Computed values

As$_{2}$Ru$_{3}$ (#164), using the Ru$_{3}$P$_{2}$ cell parameters by MS0 => electronic density of states near the Fermi level (within about 0.2 eV) 0.470 states/eV per atom
ZnP2 (I4122) by revPBE0 => calculated direct band gap 3.486 eV; vs measured: ZnP2 (P43212): smallest direct gap = 2.46 eV (at an unstated temperature)
AuBaIn$_{5}$ (#123) by HSE06 hybrid DFT => lowest q = 0 optical phonon frequency ν$_{opt}$ (minus sign if imaginary) 35.96 cm^-1
BaGe$_{2}$PtSn (#42) by DFT (PBEsol) => calculated energy gap 0.00 eV
bct Si (#139), at p = 4 GPa by optB88-vdW => calculated energy gap 0.21 eV; vs measured: Si (diamond cubic, Fd-3m) at ambient pressure: band gap = 1.1 eV
Zr6ScGa2N3 (C2/m) by HISS => volume per atom 16.7 Å3/atom
AgCuLa$_{2}$Mg$_{2}$P$_{4}$ (#8) by r2SCAN+rVV10 => calculated direct band gap 0.784 eV
Al$_{3}$As$_{4}$In$_{4}$Sb$_{3}$ (#160) by vdW-DF-C09 => calculated energy gap 0.00 eV
CGe$_{2}$ (#119), using the Si$_{2}$C cell parameters by DFT (PBEsol) => electronic density of states near the Fermi level (within about 0.2 eV) 0.189 states/eV per atom
2H-MoTe$_{2}$, ε_[0001] = +1%, uniaxial by r2SCAN+rVV10+SOC => volume per atom 25.9 Å3/atom; vs measured: unstrained MoTe2 (P63/mmc): volume = 24.96 Å³/atom (diffraction)
stannite Cu$_{2}$S$_{4}$SiZn by DFT (PBEsol) => volume per atom 17.5 Å3/atom; vs measured: Cu2S4SiZn (Pmn21): volume = 18.26 Å³/atom (296 K, diffraction)
Sr4AuGa (P4/mmm) by MACE-MPA-0 (machine-learned potential) => lowest q = 0 optical phonon frequency ν$_{opt}$ (minus sign if imaginary) 28.41 cm^-1